Simulation summary

Formula & Symmetry & Case & lab value & Theory & Remark & Result \\
\hline
(11$\bar{2}$0) KLuO$_{2}$ surface & P6$_{3}$/mmc, hexagonal & d$_{slab}$ = 6.7 Å & - & HISS+SOC & doubtful: it includes the strain energy of another functional's geometry & surface energy 1.12 J/m² \\
PdPtNi$_{2}$Sn$_{4}$ & P4mm, tetragonal & - & - & vdW-DF2 & - & density of states within about 0.4 eV of the Fermi level 0.482 states/eV per atom; energy of mixing from PdNiSn2 and PtNiSn2 in the P4mm structure 1.882 meV/atom \\
SiC (silicon carbide) & Amm2, orthorhombic & - & SiC (R3m): volume = 10.35 Å³/atom (diffraction) & DFT (PBEsol) & - & volume 10.9 Å³ per atom \\
HfZrS$_{2}$Te$_{2}$ & - & atomically thin sheet & - & WC & - & work function 5.10 eV \\